Compound & Space group & Theory & Result & lab value \\
\hline
Fe2SiSe4 & I-42m & r2SCAN meta-GGA & theoretical least direct gap 0.87 eV & Fe2SiSe4 (olivine-type orthorhombic, Pnma): band gap 0.66 eV (diffuse reflectance spectroscopy) \\
cesium rubidium mercury fluoride (Cs$_{2}$RbHgF$_{5}$) & Ima2 & HSE06 hybrid DFT & theoretical least direct gap 3.67 eV & - \\
Tl$_{3}$Bi$_{2}$O$_{4}$Cl$_{3}$ & P4/mmm & HSE06 hybrid DFT & theoretical least direct gap 2.86 eV & - \\
CsAuHg intermetallic & F$\bar{4}$3m & DFT (PBE) & theoretical least direct gap 1.90 eV & - \\
VOF2 & Fdd2 & r2SCAN meta-GGA & theoretical least direct gap 1.37 eV & - \\
NaGeAsO$_{5}$ & P1 & r2SCAN meta-GGA & theoretical least direct gap 2.83 eV & - \\
cupric oxide & P6$_{2}$22 & r2SCAN+rVV10 & theoretical least direct gap 0.78 eV & - \\
pyrochlore Lu$_{2}$V$_{2}$O$_{7}$ & - & PBE0 & theoretical least direct gap 3.19 eV; density 7.74 g/cm³ & - \\
Li3CaCuN2 & Imma & HSE06 hybrid DFT & theoretical least direct gap 1.37 eV; density 2.84 g/cm³; energy above competing phases 26 meV/atom & - \\
ordered Ge$_{0.5}$Si$_{0.5}$F$_{4}$ & P$\bar{4}$2$_{1}$m & HSE06 hybrid DFT & theoretical least direct gap 8.56 eV & - \\
cesium vanadium hydride (CsVH$_{3}$) & Ama2 & r2SCAN+rVV10 & theoretical least direct gap 0.92 eV & - \\
rubidium copper fluoride (RbCu$_{2}$F$_{7}$) & P2/c & r2SCAN meta-GGA & theoretical least direct gap 1.56 eV & - \\